compound	space group	observed	theory	remark	result
LiCaHgAl	F-43m	-	SevenNet-l3i5 (machine-learned potential)	-	bulk modulus 42 GPa
1T-SnSe2	-	smallest direct gap = 1.62 eV (optical measurement)	hybrid DFT (HSE06)	-	calculated smallest direct gap 1.528 eV
ordered Hg0.5Zn0.5Se	P3m1	-	PBE+D3(BJ)	without LO-TO splitting	top optical phonon 210 cm-1
hexagonal CdS	-	volume = 25.12 Å³/atom (diffraction)	DFT (LDA)	-	volume 24.1 Å³/atom
ordered AlP0.25As0.5Sb0.25	P3m1	-	revPBE+SOC	-	mean electron mass 0.19 m_e
tetrataenite (FeNi)	-	Fe0.5Ni0.5 (alloy, Fm-3m): saturation moment per atom = 1.65 μB (magnetisation)	DFT (r2SCAN)	-	net moment 1.76 μB/atom
KNbS3	R3m	-	DFT-PBE	-	lowest optical phonon at the zone centre (negative if imaginary) 88.97 cm⁻¹
PbGeBi2	R3m	-	DFT (LDA)	-	density of states within about 0.2 eV of the Fermi level 0.572 states/eV per atom; mean Fermi velocity 8.729 10⁵ m/s